Simulation summary

Compound  Space group  Functional  Volume [Å³ per atom]  lab value
CaMg2Sb2  P-3m1  PET-OMat-S (machine-learned potential)  28.9  volume = 28.51 Å³/atom (diffraction)